Computed values

HSE06 run on Mg₃HgZn₄Se₈ (P3m1) finished: unit-cell edge length a = 4.135 Å, lattice constant c = 27.10 Å, crystallographic density Dx = 4.828 g cm⁻³, mean nearest-neighbour distance = 2.506 Å, smallest first-neighbour distance of zinc = 2.469 Å, maximum distance from Zn to its first-shell neighbors = 2.513 Å
r²SCAN run on NbPd₆Cu (Amm2) finished: unit-cell edge length a = 7.741 Å, b lattice parameter = 5.526 Å, lattice constant c = 16.56 Å, crystallographic density Dx = 11.18 g cm⁻³, mean nearest-neighbour distance = 2.712 Å, smallest first-neighbour distance of palladium = 2.669 Å
r²SCAN+rVV10 run on Ga₂B₂N₃As (P3m1), at 6 GPa finished: unit-cell edge length a = 2.606 Å, lattice constant c = 15.29 Å, crystallographic density Dx = 5.134 g cm⁻³, mean nearest-neighbour distance = 1.860 Å, smallest first-neighbour distance of arsenic = 1.913 Å, maximum distance from As to its first-shell neighbors = 1.913 Å
r²SCAN run on Bi2TeO6 (Aea2) finished: unit-cell edge length a = 5.385 Å, b lattice parameter = 16.70 Å, lattice constant c = 5.395 Å, crystallographic density Dx = 8.786 g cm⁻³, mean nearest-neighbour distance = 2.046 Å
HSE06+D3 run on C₆H₁₄N₂ (P2₁/c), +2.25% biaxial strain in the (001) plane finished: unit-cell edge length a = 5.858 Å, b lattice parameter = 11.04 Å, lattice constant c = 5.374 Å, crystallographic density Dx = 1.104 g cm⁻³, mean nearest-neighbour distance = 1.128 Å, smallest first-neighbour distance of carbon = 1.091 Å
r²SCAN run on AuNiSn (P-62m) finished: unit-cell edge length a = 7.395 Å, lattice constant c = 3.203 Å, crystallographic density Dx = 12.30 g cm⁻³, mean nearest-neighbour distance = 2.660 Å, smallest first-neighbour distance of tin = 2.604 Å, maximum distance from Sn to its first-shell neighbors = 3.203 Å
r²SCAN run on GeSn₄S₂Te₃ (I4/mmm) finished: unit-cell edge length a = 4.303 Å, lattice constant c = 30.50 Å, crystallographic density Dx = 5.849 g cm⁻³, mean nearest-neighbour distance = 2.967 Å
r²SCAN run on Nb₃VO₁₀ (P1) finished: unit-cell edge length a = 4.833 Å, b lattice parameter = 5.516 Å, lattice constant c = 6.725 Å, crystallographic density Dx = 5.001 g cm⁻³, mean nearest-neighbour distance = 1.816 Å, smallest first-neighbour distance of niobium = 1.775 Å
r²SCAN run on BaMg₂Si₂O₇ (C2/c), +1% uniaxial strain along [100] finished: unit-cell edge length a = 7.316 Å, b lattice parameter = 12.69 Å, lattice constant c = 13.70 Å, crystallographic density Dx = 3.699 g cm⁻³, mean nearest-neighbour distance = 1.772 Å, smallest first-neighbour distance of magnesium = 1.953 Å [expt.: BaMg2Si2O7 (C2/c): a = 7.246, b = 12.714, c = 13.748 Å (on the paper's own axes)]
PBEsol run on CrMoCN (P3m1), +1% biaxial strain in the (0001) plane finished: unit-cell edge length a = 2.810 Å, lattice constant c = 5.375 Å, crystallographic density Dx = 7.862 g cm⁻³, mean nearest-neighbour distance = 2.075 Å, smallest first-neighbour distance of nitrogen = 2.057 Å, maximum distance from N to its first-shell neighbors = 2.162 Å
r²SCAN run on W₈Pt (I4/mmm), at 8 GPa finished: unit-cell edge length a = 9.365 Å, lattice constant c = 3.201 Å, crystallographic density Dx = 19.71 g cm⁻³, mean nearest-neighbour distance = 2.697 Å, smallest first-neighbour distance of tungsten = 2.661 Å, maximum distance from W to its first-shell neighbors = 3.201 Å
HSE06 run on GaAl₃P₃As (P3m1) finished: unit-cell edge length a = 3.893 Å, lattice constant c = 12.80 Å, crystallographic density Dx = 3.148 g cm⁻³, mean nearest-neighbour distance = 2.381 Å
HSE06 run on KTlI₂ (R-3m), at 2 GPa finished: unit-cell edge length a = 4.834 Å, lattice constant c = 23.92 Å, crystallographic density Dx = 5.117 g cm⁻³, mean nearest-neighbour distance = 3.424 Å, smallest first-neighbour distance of potassium = 3.418 Å, maximum distance from K to its first-shell neighbors = 3.418 Å
PBEsol run on Cs₄CrGeBr₁₂ (R-3m), +1.5% uniaxial strain along [0001] finished: unit-cell edge length a = 7.454 Å, lattice constant c = 37.22 Å, crystallographic density Dx = 4.492 g cm⁻³, mean nearest-neighbour distance = 2.754 Å, smallest first-neighbour distance of chromium = 2.455 Å, maximum distance from Cr to its first-shell neighbors = 2.455 Å
PBEsol run on Mn3CoNi4 (P4/mmm) finished: unit-cell edge length a = 2.424 Å, lattice constant c = 14.28 Å, crystallographic density Dx = 9.072 g cm⁻³, mean nearest-neighbour distance = 2.424 Å, smallest first-neighbour distance of cobalt = 2.424 Å, maximum distance from Co to its first-shell neighbors = 2.470 Å
r²SCAN run on Ba₃HfTi₂O₉ (Amm2), -1.5% biaxial strain in the (010) plane finished: unit-cell edge length a = 11.87 Å, b lattice parameter = 5.848 Å, lattice constant c = 5.743 Å, crystallographic density Dx = 6.919 g cm⁻³, mean nearest-neighbour distance = 2.098 Å, smallest first-neighbour distance of hafnium = 2.042 Å
PBEsol run on Co₂CrGaO₆ (R3) finished: unit-cell edge length a = 4.857 Å, lattice constant c = 13.16 Å, crystallographic density Dx = 6.217 g cm⁻³, mean nearest-neighbour distance = 1.905 Å, smallest first-neighbour distance of chromium = 1.926 Å, maximum distance from Cr to its first-shell neighbors = 1.963 Å
r²SCAN run on W2Mo2NbCrC6 (Cm), -3.6% biaxial strain in the (001) plane finished: unit-cell edge length a = 5.610 Å, b lattice parameter = 5.414 Å, lattice constant c = 7.854 Å, crystallographic density Dx = 10.99 g cm⁻³, mean nearest-neighbour distance = 2.126 Å, smallest first-neighbour distance of tungsten = 2.139 Å
r²SCAN+D3(BJ) run on C2N2Se3 (Pnma), at 2 GPa finished: unit-cell edge length a = 9.624 Å, b lattice parameter = 12.95 Å, lattice constant c = 4.244 Å, crystallographic density Dx = 3.629 g cm⁻³, mean nearest-neighbour distance = 1.521 Å, smallest first-neighbour distance of selenium = 1.828 Å [expt.: C2N2Se3 (Pnma): a = 10.14, b = 13.451, c = 4.514 Å (diffraction structure refinement, on the paper's own axes)]
HSE06 run on AlSiO₃ (P-31m), +1% biaxial strain in the (0001) plane finished: unit-cell edge length a = 4.757 Å, lattice constant c = 5.553 Å, crystallographic density Dx = 3.146 g cm⁻³, mean nearest-neighbour distance = 1.713 Å, smallest first-neighbour distance of oxygen = 1.666 Å, maximum distance from O to its first-shell neighbors = 1.666 Å
r²SCAN run on In₃Al₂B₂N₇ (I4mm), at 6 GPa finished: unit-cell edge length a = 3.182 Å, lattice constant c = 27.46 Å, crystallographic density Dx = 6.190 g cm⁻³, mean nearest-neighbour distance = 1.779 Å, smallest first-neighbour distance of boron = 1.364 Å, maximum distance from B to its first-shell neighbors = 1.558 Å
HSE06 run on BaCuPS4 (I-4), +1.5% biaxial strain in the (001) plane finished: unit-cell edge length a = 6.906 Å, lattice constant c = 7.862 Å, crystallographic density Dx = 3.189 g cm⁻³, mean nearest-neighbour distance = 2.245 Å, smallest first-neighbour distance of sulfur = 2.051 Å, maximum distance from S to its first-shell neighbors = 2.327 Å
HSE06 run on SnGe₂C₃Si₂ (P1), -1.2% biaxial strain in the (001) plane finished: unit-cell edge length a = 4.808 Å, b lattice parameter = 4.818 Å, lattice constant c = 5.833 Å, crystallographic density Dx = 5.287 g cm⁻³, mean nearest-neighbour distance = 1.998 Å, smallest first-neighbour distance of silicon = 1.896 Å
PBEsol run on Co6PtNi (C2/m), +1.2% uniaxial strain along [100] finished: unit-cell edge length a = 7.986 Å, b lattice parameter = 3.523 Å, lattice constant c = 7.090 Å, crystallographic density Dx = 11.32 g cm⁻³, mean nearest-neighbour distance = 2.433 Å, smallest first-neighbour distance of nickel = 2.438 Å